Calculated properties

Formula	Space group	Case	Theory	Result	experimental value
orthorhombic CCrFe2Ge	Cmcm	-	GGA-PBE	formation energy 0.0 eV per atom	-
rhombohedral ordered Ga0.8Al0.2P	R3m	+6.75% shear strain between [11-20] and [1-100]	GGA-PBEsol	electron effective mass 0.37 electron masses	-
monoclinic Hf2O7ScY	C2	-	MACE-MPA-0+D3(BJ) (machine-learned potential)	shear modulus (Hill average) 26.49 GPa; Young's modulus (Hill average) 72.99 GPa; Poisson's ratio (Hill average) 0.378; longitudinal speed of sound in a polycrystal 4.750 km/s; transverse speed of sound in a polycrystal 2.107 km/s; elastic Debye temperature 285.5 K	-
TaNbC2	P-6m2	-	PET-OMat-S (machine-learned potential)	bulk modulus 272 GPa	-
zinc-blende SiGe	F-43m	+1.2% biaxial strain in the (110) plane	HSEsol	computed band gap 1.0 eV	Si0.5Ge0.5 (alloy, amorphous): optical gap 1.45 eV (film, hydrogenated a-Si,Ge:H, about 50 at.% Ge, glow discharge, Tauc plot)
tetragonal InLi2O4Sc	I-4m2	-	GGA-PBEsol	lattice constant a 4.244 Å; lattice constant c 9.300 Å; density 4.712 g/cm³; mean distance to the nearest neighbour 2.123 Å	-
tetragonal CoGeRuSi	P4mm	-3% biaxial strain in the (110) plane	GGA-PBEsol	lattice constant a 3.105 Å; lattice constant c 5.077 Å; density 8.854 g/cm³; mean distance to the nearest neighbour 2.310 Å; shortest distance from Co to its first shell of neighbours 2.276 Å; longest distance from Co to its first shell of neighbours 2.381 Å	-
spinel cadmium indium selenide	Fd-3m	-	MACE-MPA-0 (machine-learned potential)	formation energy -0.6 eV per atom	-
rhombohedral MoNaO3	R-3c	+1% biaxial strain in the (0001) plane	LDA	density of states within about 0.2 eV of the Fermi level 0.214 states/eV per atom; energy relative to the unstrained cell 1.797 meV/atom; mean in-plane stress, positive in tension 2.542 GPa	-
rhombohedral Ga2InO6Sc	R3	-1.5% biaxial strain in the (0001) plane	r²SCAN	hole mass (harmonic mean over directions) 2.126 m_e; energy relative to the unstrained cell 6.520 meV/atom; mean in-plane stress, positive in tension -6.351 GPa	-
tetragonal GeSi5	I-4m2	-1% biaxial strain in the (110) plane	Tersoff (force field)	volume 20 Å³ per atom	-
rhombohedral Ni3O6W	R3	-	r²SCAN	largest spin moment on one atom 1.660 μB	-
Sb2O3	Fd-3m	-0.5% biaxial strain in the (001) plane	r2SCAN+D3(BJ)	volume 17 Å³ per atom	unstrained Sb2O3 (Fd-3m): volume 17.17 Å³/atom (diffraction)
monoclinic ordered Ge0.25Si0.75O2	P2/m	+1% biaxial strain in the (001) plane	PET-OMat-S (machine-learned potential)	volume 9 Å³ per atom	-
CuPt-ordered Ga0.5Al0.5As	-	+1.5% uniaxial strain along [0001]	GFN1-xTB (tight binding)	energy relative to the unstrained cell 1.510 meV/atom; uniaxial stress, positive in tension 1.401 GPa	-
monoclinic ordered Sn0.2Ge0.8Te	Cm	+1.2% biaxial strain in the (001) plane	r²SCAN	lattice constant a 7.443 Å; lattice constant b 21.52 Å; lattice constant c 4.413 Å; density 5.919 g/cm³; mean distance to the nearest neighbour 2.853 Å; shortest distance from Te to its first shell of neighbours 2.822 Å	-